compound	space group	theory	V_MLIP (MLIP-relaxed geometry, not DFT-relaxed) [Å³ per atom]	MLIP formation energy (MLIP-relaxed structure, no DFT relaxation) [eV atom⁻¹]	machine-learned force field energy above the hull of competing phases (MLFF-optimised geometry, not optimised by DFT) [meV/atom]	experiment
Zr6Fe17Pt6	Fm-3m	a learned potential, on a structure that the potential relaxed and DFT didn't	14.85	-0.267	190	-
BeNi3S4	P-4m2	a learned potential, on a structure that the potential relaxed and DFT didn't	15.38	-0.618	62	-
Si₂Te₅Tl₂	R3, no. 146	a learned potential, on a structure that the potential relaxed and DFT didn't	33.11	-0.139	42	-
cesium copper oxide Cs₁₄Cu₁₁O₁₃	C2, no. 5	a learned potential, on a structure that the potential relaxed and DFT didn't	26.59	-1.109	44	-
KSrFe3O6	Fmmm	a learned potential, on a structure that the potential relaxed and DFT didn't	21.82	-1.939	129	-
titanium zinc silicide Ti₂ZnSi	Amm2, no. 38	a learned potential, on a structure that the potential relaxed and DFT didn't	15.25	-0.386	163	-
Be2NbN3	C2/c	a learned potential, on a structure that the potential relaxed and DFT didn't	9.56	-1.014	107	-
CMnO₃	C2/c, no. 15	a learned potential, on a structure that the potential relaxed and DFT didn't	10.60	-1.856	37	CMnO3 (MgCO3 type, R-3c): formation enthalpy = -895 kJ/mol (298 K); CMnO3 (R-3c): volume = 10.29 Å³/atom (295 K, diffraction)